DFT results

Q: What does MACE-MPA-0 (machine-learned potential) give for CdHgTeSe (Pm)?
A: The energy of mixing from CdHgTe2 and CdHgSe2 in the P3m1 structure is 6.129 meV/atom.

Task: estimate the WC result for ordered PbTe0.25Se0.75 (Pm-3m).
Answer: theoretical band gap 0.28 eV

Q: What does r2SCAN meta-GGA give for Li4AuCuSb2 (R3m)?
A: The volume is 16.6 Å³/atom.

Task: estimate the SevenNet-l3i5 (machine-learned potential) result for a neutral Se vacancy (site 4 of 7) in Nb2Mo2SSe7 (P3m1) (36-atom cell, from the pure elements) (remark: doubtful: it includes the strain energy of another functional's geometry).
Answer: formation energy 1.81 eV

Q: What does HSE06@PBE give for a neutral vacant boron site (Va_B) in w-BN (P63mc) (48 atoms/cell)?
A: The theoretical widest gap near the Fermi level is 4.763 eV, the theoretical gap between filled and empty levels is 1.858 eV, the net spin moment of the cell is 3 μB and the largest spin moment on one atom is 0.233 μB.
Experiment gives undoped BN (P63/mmc) an optical gap of 5.96 eV (deep-UV photoluminescence).

Q: What does DFT (PBE) give for ordered HgS0.5Se0.5 (P3m1)?
A: The lowest optical phonon at the zone centre (negative if imaginary) is 22.75 cm⁻¹.

Q: What does DFT (PBEsol) give for a phosphorus dopant on a germanium site (P_Ge) in Si4C3Ge (Amm2) (1-in-4 replacement)?
A: The density of states within about 0.4 eV of the Fermi level is 0.134 states/eV per atom.

Q: What does DFT (PBEsol) give for CoNiB (Fmmm)?
A: The volume is 8.4 Å³/atom.

Task: estimate the DFT (PBE) result for ordered Sn0.0625Ge0.8125Si0.125 (P3m1).
Answer: lattice constant a 4.076 Å and lattice constant c 26.79 Å

Task: estimate the PBE+D3(BJ) result for BiSbS3 (C2/m).
Answer: formation energy -0.36 eV/atom

Q: What does PET-OMat-S (machine-learned potential) give for the (001) surface of Ta2NbSi6 (C222) (13.2 Å film)?
A: The surface energy is 2.01 J/m2.

Task: estimate the HSE06@PBE result for an ultrathin sheet of orthorhombic GeS (Pnma) (3L).
Answer: theoretical smallest direct gap 2.000 eV
Measurements on bulk GeS (Pnma) find a smallest direct gap of 1.7 eV (single crystal, 20 K, photoreflectance).